Experimentally, unstrained MgNb2O6 (Pbcn) has an optical gap of 4.2 eV (single crystal, 15 K, optical absorption edge). At the HSE06 level, magnesium niobium oxide (MgNb₂O₆) (Amm2) (on the lattice of MgV2O6) shows a calculated lowest direct band-gap energy E_dir of 4.964 eV.
At the r2SCAN level, LiH2PO3S (Cm) shows a calculated lowest direct band-gap energy E_dir of 5.330 eV.
At the PBEsol level, In4Al3As2Sb5 (R3m) (+2% uniaxial strain along [0001]) (remark: without LO-TO splitting) shows a highest optical phonon frequency at Γ of 335 cm^-1.
According to PBEsol, Si₅C (P3m1) (+1.6% biaxial strain in the (0001) plane) (remark: without LO-TO splitting) has a highest optical phonon frequency at Γ of 723 cm^-1.
According to LDA, Ga3Al2BN6 (P3m1) has a calculated E_gap of 2.64 eV.
At the PBE0 level, RbTlInNbTe₄ (I222) shows a calculated lowest direct band-gap energy E_dir of 2.343 eV.
According to HSE06+D3, ZrTeS4 (P2/m) (+3.6% shear strain between [100] and [010]) (remark: without LO-TO splitting) has a highest optical phonon frequency at Γ of 328 cm^-1.
According to HSE06, MgLaNO (Pmc2₁) (remark: doubtful) has a harmonic mean of the directional hole effective masses of 0.877 m0.
At the r2SCAN level, CoNi2Cu3Zn3Al3 (Cmm2) shows a ρ_calc of 7.362 g/cm^3, a mean nearest-neighbor separation of 2.469 Å, a lattice parameter along the a axis of 4.031 Å, a unit-cell edge length b of 12.09 Å, a c-axis length of 5.962 Å and a mean Ni–neighbor distance (8 nearest neighbors) of 2.472 Å.
According to LDA, BaRu₂BP (I4mm) has an atomic volume of 17.9 Å³ per atom.
At the HSE06 level, Cd₂Zn₂S₃Se (Pm) shows a calculated lowest direct band-gap energy E_dir of 2.381 eV.
According to HSE06, KTlInTaSe₄ (I222) has a calculated E_gap of 2.42 eV.
At the HSE06 level, Ga₂Al₂BAs₅ (R3m) (+0.5% biaxial strain in the (10-10) plane) shows an atomic volume of 21.2 Å³ per atom.
According to r2SCAN, AlGa₃N₂AsSb (Pmm2) has an electronic DOS in a window of about ±0.4 eV centered on the Fermi energy of 0.161 states/eV per atom and a maximum zone-centre phonon frequency ω_max of the modelled cell of 498.7 cm^-1.
At the HSE06 level, aluminum nickel fluoride (AlNiF₆) (R3̄) (on the lattice of CrNiF6) shows a maximum local spin moment of 2.397 Bohr magnetons.
When CaTiF6 (R-3m) is measured, the volume is 16.99 Å³/atom (diffraction). According to vdW-DF-cx, CaTiF6 (Fm-3m) has an atomic volume of 17.8 Å³ per atom.